Computed values

Ba3GeO4 (#160) | DFT-r2SCAN | shear modulus G 29 GPa | E-modulus 76 GPa
MgZn5O6 (#157) | DFT-r2SCAN | total magnetic moment per atom 0.00 μB per atom
SrLaSnSbO7 (#74), (101) face | DFT-r2SCAN (remark: may be polar) | surface energy per unit area 1.48 J m⁻²
Ni3Ga3Al (#160), (01-15) face | DFT-r2SCAN | adsorption energy of intact H2 (r²SCAN) -0.25 eV
Ir15Ga16 (Cmmm), neutral Ir vacancy, Ir-rich | DFT-r2SCAN | formation energy E_f 0.02 eV
Fe2O3 (#74) | r²SCAN+U | total magnetic moment per atom 0.50 μB per atom [experiment: Fe2O3 (γ (spinel structure), Fd-3m): saturation moment per atom = 0.472 μB (1.3 to 4.2 K, ballistic magnetisation)]
Tl2SrCdF6 (#51), ion: Mn2+, site: Sr | a hybrid's calculation of manganese's light (HSE06 ΔSCF on r²SCAN+U's structure, scaled to measurement) | emission energy E_em of Mn²⁺ 2.18 eV
diamond (C) | DFT-HSE06 | mean atomic volume 5.6 Å³/atom [experiment: volume = 5.67 Å³/atom (diffraction)]
Pt3GaSi5 (#44), (051) face | DFT-r2SCAN | surface energy per unit area 1.06 J m⁻²
ErScNi (#189), (30-32) face, spin-restricted | DFT-r2SCAN | workfunction 3.25 eV
Al4SiC4 (P63mc) | DFT-r2SCAN | mean atomic volume 11.2 Å³/atom [experiment: volume = 11.20 Å³/atom (298 K, diffraction)]
NaSrSiTe3 (#12), (110) face | DFT-r2SCAN | surface energy per unit area 0.31 J m⁻²